Simulation summary

Crystal	Space group	System	Method	Remark	Result	experiment
MgPdCuGa	F-43m	-	PBEsol	-	bulk modulus 120 GPa	-
ZrFe2Ga	Fm-3m	using the TiFe2Ga cell parameters	PBEsol	-	lowest optical phonon at the zone centre (negative if imaginary) 242.4 cm⁻¹	-
La3GaO	Pm-3m	on the lattice of La3AlO	r2SCAN	-	density of states within about 0.2 eV of the Fermi level 0.581 states/eV per atom	-
Sr4AsBiO	I4mm	-	r2SCAN	-	mean electron mass 0.26 m_e	-
In4BiSb2Se	I-42m	-	rev-vdW-DF2	-	density of states within about 0.4 eV of the Fermi level 0.286 states/eV per atom	-
AgScGeS4	I-4	-	PET-OMAD-S (machine-learned potential)	without LO-TO splitting	top optical phonon 375 cm-1	-
Ag2AsGaO4	P-3m1	-	HSE06	-	calculated smallest direct gap 2.390 eV; hole mass (harmonic mean over directions) 2.305 m_e; shear modulus (Hill average) 35.98 GPa; Young's modulus (Hill average) 99.04 GPa; elastic constant C11 185.4 GPa; elastic constant C12 80.18 GPa	-
Cu2CdGeS2Se2	Fmm2	-	SevenNet-l3i5 (machine-learned potential)	-	shear modulus (Hill average) 19.19 GPa; Young's modulus (Hill average) 52.06 GPa; Poisson's ratio (Hill average) 0.356; longitudinal speed of sound in a polycrystal 4.134 km/s; transverse speed of sound in a polycrystal 1.954 km/s; elastic Debye temperature 233.4 K	-
GaSe (gallium selenide)	C2/m	-	PET-OMat-S+D3(BJ) (machine-learned potential)	-	volume 25 Å³/atom	GaSe (P63/mmc): volume 24.24 Å³/atom (diffraction)
Ti4NO	P2/m	-	r2SCAN	-	bulk modulus 197 GPa	-
Sn2S3Se	C2/m	-	rVV10	without LO-TO splitting	top optical phonon 302 cm-1	-
paramontroseite vanadium dioxide	-	under biaxial strain of -2.4% in the (010) plane	SevenNet-0 (machine-learned potential)	doubtful: it relaxed to a cell whose proportions differ from the given one's by over 8%	volume 11 Å³/atom	unstrained VO2 (Pnma): volume 11.21 Å³/atom (diffraction)
ordered SrS0.25Se0.75	Cmmm	-	PBEsol	-	transverse speed of sound in a polycrystal 2.618 km/s; elastic Debye temperature 281.4 K	-
Cu2ZnSiS4	Pc	+1.5% biaxial strain in the (001) plane	r2SCAN+D4	-	volume 18 Å³/atom	unstrained Cu2ZnSiS4 (Pmn21): volume 18.26 Å³/atom (296 K, diffraction)
Be4SO3	P-43m	-	r2SCAN	-	volume 9 Å³/atom	-
RbTlS	R3m	-	PBEsol on HSE06 bands + spin-orbit coupling	-	electron mobility at 300 K (mean over directions) 76.50 cm²/(V s); electron mobility at 300 K (in the basal plane) 78.24 cm²/(V s); electron mobility at 300 K (along c) 73.03 cm²/(V s)	-
CsAlBiH	P3m1	-	PBEsol	-	volume 29 Å³/atom	-
HfCu4Zn	F-43m	-	PBEsol	-	Poisson's ratio (Hill average) 0.302; longitudinal speed of sound in a polycrystal 4.912 km/s; transverse speed of sound in a polycrystal 2.616 km/s; elastic Debye temperature 368.2 K	-
PtCd2	Fm-3m	-	SOGGA	-	volume 21 Å³/atom	-
B11 TiCu	-	+1.5% shear, axes [100] and [001]	EAM (force field)	-	energy relative to the unstrained cell 0.736 meV/atom; shear stress 1.097 GPa	-
Au3SnBi2	Fmmm	-	r2SCAN	-	lattice constant a 5.854 Å; lattice constant b 5.848 Å; lattice constant c 17.39 Å; density 12.58 g/cm³; mean distance to the nearest neighbour 2.854 Å; mean distance from Bi to its 6 nearest neighbours 2.930 Å	-
SnV3C2Ge2	Pmm2	-	PBEsol+SOC	-	net moment 0.2 μB/atom	-
NbTiCN	R3m	-	TM	-	energy of formation -1.2 eV/atom	-
ordered Ta0.5Nb1.5Sn	Amm2	-	PET-OMat-S (machine-learned potential)	-	volume 19 Å³/atom	-
Ga2PBi	I-42d	-	PBEsol+D3(BJ)	-	volume 25 Å³/atom	-
YScF6	Fm-3m	-	r2SCAN	-	energy of formation -4.3 eV/atom	-
Zn3Sc2Os	P4/mmm	using the Mg3Sc2Os cell parameters	PBEsol	without LO-TO splitting	top optical phonon 256 cm-1	-
ordered Ga2Se2.5S0.5	Cm	-	LDA	-	mean electron mass 0.19 m_e	-
Pb3HgTe4	R3m	-	r2SCAN	-	density 6.334 g/cm³; mean distance to the nearest neighbour 2.991 Å; lattice constant a 4.572 Å; lattice constant c 57.89 Å; mean distance from the Pb site to its 4 nearest neighbours 3.193 Å	-
HfMo2O8 (hafnium molybdate)	P-3m1	-	r2SCAN+D3(BJ)	without LO-TO splitting	top optical phonon 1028 cm-1	-
Tl3AsSe3 (thallium arsenic selenide)	R3m	-	PBEsol	without LO-TO splitting	top optical phonon 233 cm-1	-
NbCuAl	P63/mmc	-	LDA	-	lowest optical phonon at the zone centre (negative if imaginary) 24.43 cm⁻¹	-